Computed values

We ran DFT (r2SCAN) on antiperovskite CoNi₃N and found that its current polarization (j_↑ − j_↓)/(j_↑ + j_↓) is -14 %, its minimum plasma frequency over all directions is 4.06 eV, its max. eigenvalue of the ω_p tensor is 4.06 eV, its ρ_0λ is 8.7 10⁻¹⁶ Ω m², its (ρλ)_min (best transport axis) is 8.7 10⁻¹⁶ Ω m² and its ρλ along the worst axis is 8.7 10⁻¹⁶ Ω m².

We ran phonons alone in r2SCAN, at 300 K on Th₂Ag (No. 140) and found that its electronic mean free path ℓ at T = 300 K calculated with r²SCAN is 2.5 nm.

When LiLa2Pb (Fm-3m) is calculated with linear response in PBEsol, the electron-phonon coupling strength is 0.42.

When NaAsTe₂ (No. 15) is calculated with hybrid DFT (HSE06), the calculated bandgap energy is 1.2 eV.

We ran hybrid DFT (HSE06) on SnP2Se6 (Fdd2) and found that its calculated bandgap energy is 1.8 eV.

We ran hybrid DFT (HSE06) on Ba3BiN (R3m) and found that its calculated bandgap energy is 0.9 eV.

We ran DFT (PBEsol) on CaTi₄CN₄ (No. 166) and found that its logarithmic average phonon frequency ω_log is 39.0 meV, its intrinsic London penetration depth is 56 nm, its superconducting coherence length in the clean limit is 146 nm, its spread of SC gap Δ(k) over the FS is 39 % and its λ × mean-squared phonon energy is 1134 meV².

When MgH2 (Pa-3) (temperature: 300, mass of: Mg, mass: 97.2) is calculated with Boltzmann equation in r2SCAN, with Mg's mass set to 97.2, the relative coherence contribution to the lattice thermal conductivity at 300 K (BTE, r2SCAN, one element's mass changed) is 4 %, the 4-phonon to total scattering rate ratio τ_4ph⁻¹/τ_tot⁻¹ for heat-carrying modes with one element's mass rescaled (phonon BTE, r2SCAN, 300 K) is 3 %, the mean free path above which phonons carry half of the heat at 300 K (Boltzmann transport equation, r²SCAN, altered mass for one element) is 15.0 nm, the lattice thermal conductivity along the a axis at 300 K from the Boltzmann transport equation in r2SCAN with the atomic mass of one element changed is 6.91 W/m-K, the r2SCAN lattice thermal conductivity κ_lat in the b direction at 300 K from the Boltzmann transport equation with one element's mass altered is 6.91 W/m-K and the κ_L along c at 300 K (r2SCAN BTE, mass of one atomic species changed) is 6.91 W/m-K.

When YbGa₂Al₂ (No. 139) is calculated with DFT (r2SCAN), the calculated bandgap energy is 0.0 eV.

We ran r2SCAN+rVV10 on K₂SiTe₃ (No. 2) and found that its crystal density is 3.67 g/cm³, its formation energy ΔE_cp relative to the most competing phases is 11 meV atom⁻¹ and its cohesive energy is 3.14 eV atom⁻¹.

When Y₄SiAs₂Br (No. 139) is calculated with DFT (r2SCAN), the magnetic moment is 0.0 Bohr magnetons per atom.

We ran DFT (r2SCAN) on clinopyroxene CaZnGe₂O₆ and found that its electron density-of-states effective mass is 0.36 m_e, its m*_e along the lightest axis is 0.35 m_e, its electron effective mass in the heaviest direction is 0.38 m_e, its energy separation to the next conduction band at the CBM is 2.37 eV, its DOS effective mass m_d* for holes is 8.41 m_e and its lowest hole effective mass in any crystal direction is 2.33 m_e.

We ran DFT (r2SCAN) on Na₂ThTi₃O₉ (No. 165) and found that its calculated bandgap energy is 2.7 eV.

When Os₂HfAl (No. 225) is calculated with DFT (r2SCAN), the r2SCAN electron-phonon resistivity at 300 K in the lowest-resistivity direction is 18.72 μΩ-cm, the resistivity anisotropy ρ_max/ρ_min (r2SCAN) is 1, the r2SCAN electron-phonon resistivity at 77 K in the Ziman approximation is 3.05 μΩ-cm, the r2SCAN relative temperature coefficient of the electron-phonon resistivity, d(ln ρ)/dT, at 300 K is 0.36 % per K, the electron transport lifetime τ_tr at 300 K (Drude model, r2SCAN) is 10.8 fs and the r2SCAN plasma frequency is 4.91 eV.

When K₃Pd₆B₂ (No. 166) is calculated with DFT (r2SCAN), the enthalpy of formation is -0.2 eV atom⁻¹.

When ScBeB (P63/mmc) is calculated with DFT (r2SCAN), the volume per atom is 12 Å³/atom.

When NaHgPO₄ (No. 63) is calculated with DFT (r2SCAN), the volume per atom is 13 Å³/atom.

We ran DFT (r2SCAN) on lithium zinc phosphate (No. 62) and found that its magnetic moment is 0.0 Bohr magnetons per atom.

We ran DFT (r2SCAN) on calcium orthostannate (No. 55) and found that its magnetic moment is 0.0 Bohr magnetons per atom.

When Na4MoO5 (I4) is calculated with G0W0@r2SCAN (with r2SCAN's spin-orbit coupling added), the calculated E_g^dir (G0W0+SOC) is 5.41 eV and the calculated direct QP gap minus fundamental QP gap (G_0W_0, SOC included) is 0.00 eV.

When NaLiS₂ (No. 194) is calculated with DFT (r2SCAN), the magnetic moment is 0.0 Bohr magnetons per atom.

We ran DFT (r2SCAN) on SrLuReH₆ (No. 216) and found that its magnetic moment is 0.0 Bohr magnetons per atom.

When BaTiB₂O₆ (No. 8) is calculated with DFT (r2SCAN), the calculated bandgap energy is 4.1 eV.

When Na₃SbO₃ (No. 217) is calculated with DFT (r2SCAN), the calculated minimum direct energy gap is 3.44 eV.

When NaGe2N3 (Cmc21) is calculated with r2SCAN+rVV10, the calculated bandgap energy is 3.1 eV.

We ran DFT (r2SCAN) on potassium lanthanum sulfide (No. 166) and found that its optical permittivity ε_opt is 4.39.

When NaSbBr₂F₄ (No. 84) is calculated with DFT (r2SCAN) (remark: without LO-TO splitting), the highest phonon wavenumber at q = 0 (without LO–TO splitting) is 598 cm^-1.

We ran hybrid DFT (HSE06) on cadmium hydroxide (No. 43) and found that its calculated bandgap energy is 3.6 eV. Experiment gives Cd(OH)2 (P-3m1) a band gap of 4.45 eV (nanostructure, 40 nm, optical absorption).

When LiLuHfTe₄ (No. 10) is calculated with DFT (r2SCAN), the static dielectric constant κ is 32.

When LiMgCd₂ (No. 139) is calculated with DFT (r2SCAN), the crystal density is 5.42 g/cm³, the formation energy ΔE_cp relative to the most competing phases is 0 meV atom⁻¹, the cohesive energy is 1.54 eV atom⁻¹ and the electronic DOS g(E_F) is 0.30 per eV per atom.

We ran r2SCAN+rVV10 on BaCd₂Pb₂ (No. 139) and found that its enthalpy of formation is -0.4 eV atom⁻¹.

We ran DFT (r2SCAN) on LiCdAs (No. 129) and found that its enthalpy of formation is -0.4 eV atom⁻¹.